AgBiOSe in P4/nmm / HSE06+D3(BJ) / computed lowest direct bandgap 1.534 eV
SnCd4Se4Te in R3m, on the lattice of SnGe4Se4Te / rVV10 (remark: without LO-TO splitting) / highest Γ-point phonon frequency 147 cm-1
Zr₄PdZn in P4/mmm / GGA-PBEsol / elastic stiffness c33 134.5 GPa / elastic stiffness c44 75.14 GPa / Poisson's ratio (Voigt–Reuss–Hill average) 0.324 / polycrystalline longitudinal elastic wave velocity vl 4.911 km/s / transverse wave speed cT in a polycrystalline solid 2.507 km/s / Debye temperature ΘD from the average sound velocity 310.7 K
BaPBiO₆ in P312, cell parameters taken from BaVBiO₆ / r²SCAN (remark: without LO-TO splitting) / highest Γ-point phonon frequency 686 cm-1
BSi₂As in I-42d, biaxially strained by +1% in the (100) plane / Hartree-Fock / mean atomic volume 17 Å3/atom
wolframite-type MgMoO4 in P2/c, at 6 GPa / r2SCAN+D3(BJ) / lowest ω_opt(Γ) (< 0 if imaginary) 128.7 cm-1 / relative permittivity εr (electronic contribution, averaged over directions) 4.579 / n_avg (long-wavelength limit, mean over directions) 2.140 [observed: MgMoO4 (C2/m) at ambient pressure: refractive index 1.82 (powder, at 589 nm, least principal value, grain immersion in white light)]
Cr2Ta2C3 in C2/m / r²SCAN (remark: without LO-TO splitting) / highest Γ-point phonon frequency 764 cm-1
In₃Al₃As₄Sb₂ in Cm / r²SCAN / harmonic mean of the directional hole effective masses 0.180 m_e
Sc₂YAlO₆ in R-3 / HSE06+BSE / exciton binding energy (lowest direct state) 0.913 eV / first bright exciton energy EX 5.409 eV / index of refraction n at a wavelength of 589 nm accounting for electron-hole attraction 2.086
Ba₃As₂P₄N₈O₆ in P-1 / rev-vdW-DF2 / mean atomic volume 14 Å3/atom
Cu₂InAlSe₂S₂ in P1 / GGA-PBEsol / ΔHf -0.6 eV per atom
Ga3AlPAs3 in R3m / GFN1-xTB (tight binding) / mean atomic volume 23 Å3/atom